DFT results

According to r2SCAN+D3(BJ), C3IN (space group P21/m) has an average volume per atom of 20.9 A^3/atom.

At the MACE-MPA-0 (machine-learned potential) level, Mg3WN4 (space group C2/m) (-0.5% biaxial strain in the (001) plane) shows an average volume per atom of 12.7 A^3/atom.

According to r2SCAN, delafossite LaCuO2 (+1.5% biaxial strain in the (11-20) plane) has an average volume per atom of 18.4 A^3/atom. In the lab, unstrained LaCuO2 (R-3m) shows a volume of 18.10 Å³/atom (diffraction).

According to r2SCAN, germanium carbide (space group P3m1) has an average volume per atom of 13.0 A^3/atom.

At the PBEsol level, akimotoite (MgSiO3) (space group R-3) (-1.5% biaxial strain in the (11-20) plane) shows an average volume per atom of 8.6 A^3/atom. In the lab, unstrained MgSiO3 (R-3) shows a volume of 8.75 Å³/atom (diffraction).

According to r2SCAN, Ge1 Ir1 (space group Pnma) has an average volume per atom of 15.6 A^3/atom. Measurements on it find a volume of 15.37 Å³/atom (diffraction).

At the r2SCAN level, Cs2 Pd1 S2 (space group Cmc21) shows an average volume per atom of 30.4 A^3/atom.

According to r2SCAN, As3 B2 In2 N1 (space group Amm2) has an average volume per atom of 18.1 A^3/atom.

According to rev-vdW-DF2, ordered GaTe0.5S0.5 (space group P3m1) (P3m1 order with 17% unlike pairs) has an average volume per atom of 26.2 A^3/atom.

At the AM05 level, Lu1 Ni1 Si2 (space group Cmcm) shows an average volume per atom of 14.6 A^3/atom.

At the r2SCAN-L level, cubic hafnia (space group Fm-3m) shows an average volume per atom of 10.7 A^3/atom. In the lab, it shows a volume of 11.15 Å³/atom (diffraction).

According to PET-OMat-S (machine-learned potential), ordered Sc2Te0.5Se2.5 (space group C2) has an average volume per atom of 25.6 A^3/atom.

At the PBEsol level, Ag1 Al3 Cu1 (space group Imm2) shows an average volume per atom of 15.1 A^3/atom.

According to HSE06+D3, BiAsTe3 (space group R3m) has an average volume per atom of 30.7 A^3/atom.

At the optB88-vdW level, Ca2 Ge1 O6 Sn1 (space group I4/m) shows an average volume per atom of 12.0 A^3/atom.

According to PBEsol, Al2 Cu4 In2 S6 Se1 Te1 (space group P1) (at 1.5 GPa) has an average volume per atom of 20.4 A^3/atom.

At the PBEsol level, Ba5 Ga5 Sn1 (space group P-6m2) (-1.2% biaxial strain in the (0001) plane) shows an average volume per atom of 29.8 A^3/atom.

At the rev-vdW-DF2 level, tungsten thiotetrabromide (space group P-1) (at 1 GPa) shows an average volume per atom of 27.0 A^3/atom. In the lab, WSBr4 (P21/c) at ambient pressure shows a volume of 29.21 Å³/atom (diffraction).

According to r2SCAN+rVV10, Cl4 H2 Si2 (space group P21/c) has an average volume per atom of 22.6 A^3/atom.

At the EAM (force field) level, Co4 Cu1 Pt5 (space group P4/mmm) (+3% biaxial strain in the (001) plane) shows an average volume per atom of 13.0 A^3/atom.

According to PBEsol, Co1 Ni1 (space group Pm-3m) has an average volume per atom of 10.6 A^3/atom.

According to r2SCAN+D4, C2H4N2S2 (space group P21/c) (at 2 GPa) has an average volume per atom of 10.9 A^3/atom.

At the rVV10 level, Cl2 Ga1 I2 Y1 (space group P-1) (+1% biaxial strain in the (001) plane) shows an average volume per atom of 35.5 A^3/atom.

At the r2SCAN level, O4 Pb2 Zr1 (space group I4/mmm) shows an average volume per atom of 15.8 A^3/atom.

According to PET-OMat-S (machine-learned potential), Co6 Hf1 Si6 Ta1 Ti1 (space group Fmm2) (at 10 GPa) has an average volume per atom of 12.4 A^3/atom.

At the r2SCAN level, Ca2ZnWO6 (space group Fm-3m) shows an average volume per atom of 12.1 A^3/atom.

At the r2SCAN+rVV10 level, ordered Ge0.875Si0.125C (space group R3m) (at 0.5 GPa) shows an average volume per atom of 12.2 A^3/atom.

According to OFR2, Al1 Ga6 Hg1 (space group P4/mmm) (at 10 GPa) has an average volume per atom of 16.1 A^3/atom.

At the PBEsol level, Hg1 Pb2 S2 Se2 Sn1 (space group Pm) shows an average volume per atom of 25.4 A^3/atom.

At the PET-MAD-S 1.6 (machine-learned potential) level, La3Cu2Zn4 (space group C2/m) shows an average volume per atom of 21.9 A^3/atom.

At the rev-vdW-DF2 level, AgCN (space group R3m) (-1% biaxial strain in the (11-20) plane) shows an average volume per atom of 18.3 A^3/atom.

At the SevenNet-l3i5 (machine-learned potential) level, Ge1 O1 Rb1 (space group I4/mmm) shows an average volume per atom of 33.9 A^3/atom.